1. Fe2NF3 in P21/c: r²SCAN+U shear modulus 28 GPa, Young's modulus 74 GPa
2. CoF$_{2}$ in Pbcn, no. 60: r²SCAN+U shear modulus 36 GPa, Young's modulus 97 GPa [experimental value: CoF2 (P42/mnm): shear modulus 39.2 GPa (single crystal, Voigt-Reuss-Hill average of measured single-crystal constants)]
3. FeNi$_{9}$Al$_{2}$ in P$\bar{3}$m1, no. 164: r2SCAN shear modulus 108 GPa, Young's modulus 275 GPa
4. KSr$_{5}$Ti$_{4}$TaVN$_{12}$ in P4mm, no. 99: r2SCAN shear modulus 54 GPa, Young's modulus 141 GPa
5. B$_{6}$Sb in R$\bar{3}$m, no. 166: r²SCAN+rVV10 shear modulus 147 GPa, Young's modulus 342 GPa
6. ScVSi$_{4}$ in Amm2, no. 38: r2SCAN shear modulus 91 GPa, Young's modulus 217 GPa
7. Cs3MnBr5 in I4/mcm: r²SCAN+U+rVV10 shear modulus 8 GPa, Young's modulus 20 GPa
8. Bi4CaSr3Fr4 in P-42m, #111: r²SCAN+rVV10 shear modulus 7 GPa, Young's modulus 19 GPa
9. V$_{3}$Mn$_{2}$C$_{2}$ in I4/mmm, no. 139: r2SCAN shear modulus 125 GPa, Young's modulus 301 GPa
10. CuTiO3 in Cc: r²SCAN+U shear modulus 63 GPa, Young's modulus 167 GPa
11. SrY$_{2}$O$_{4}$ in P$\bar{6}$, no. 174: r2SCAN shear modulus 64 GPa, Young's modulus 162 GPa [experimental value: SrY2O4 (Pnma): shear modulus 64 GPa (polycrystal, 99% dense, ultrasonic pulse-echo), Young's modulus 162 GPa (polycrystal, 99% dense, ultrasonic pulse-echo)]
12. Nb$_{2}$FeC in R$\bar{3}$m, no. 166: PBEsol shear modulus 83 GPa, Young's modulus 217 GPa
13. Sc2Te3 in Fddd: r2SCAN shear modulus 26 GPa, Young's modulus 64 GPa
14. Ti$_{3}$OsIr in P4mm, no. 99: PBEsol shear modulus 113 GPa, Young's modulus 290 GPa
15. Ca$_{2}$SiO$_{4}$ in Pbam, no. 55: r2SCAN shear modulus 89 GPa, Young's modulus 224 GPa [experimental value: Ca2SiO4 (phase not stated): Young's modulus 140 GPa]
16. Sr(VO)$_{2}$(PO$_{4}$)$_{2}$ in Fdd2, no. 43: r²SCAN+U shear modulus 67 GPa, Young's modulus 169 GPa
17. LuYRh$_{8}$B$_{8}$ in P$\bar{4}$m2, no. 115: r2SCAN shear modulus 101 GPa, Young's modulus 266 GPa
18. Fe$_{6}$ScGa$_{2}$Ir$_{3}$O$_{18}$ in P$\bar{3}$1m, no. 162: r2SCAN shear modulus 66 GPa, Young's modulus 179 GPa
19. Sr$_{2}$NiRhO$_{6}$ in I4/m, no. 87: r²SCAN+U shear modulus 52 GPa, Young's modulus 139 GPa
20. Ca$_{10}$(PO$_{4}$)$_{6}$S in P$\bar{3}$, no. 147: r2SCAN shear modulus 47 GPa, Young's modulus 119 GPa
21. La3NiGe2 in Pnma: r2SCAN shear modulus 29 GPa, Young's modulus 75 GPa
22. K$_{24}$Al$_{2}$Si$_{2}$Sb$_{6}$P$_{6}$Te in P$\bar{3}$, no. 147: r2SCAN shear modulus 8 GPa, Young's modulus 20 GPa
23. NbV3Cr4Al4 in P-3m1: r2SCAN shear modulus 86 GPa, Young's modulus 209 GPa
24. Ti$_{3}$VN$_{4}$ in P6$_{3}$/mmc, no. 194: r2SCAN shear modulus 178 GPa, Young's modulus 438 GPa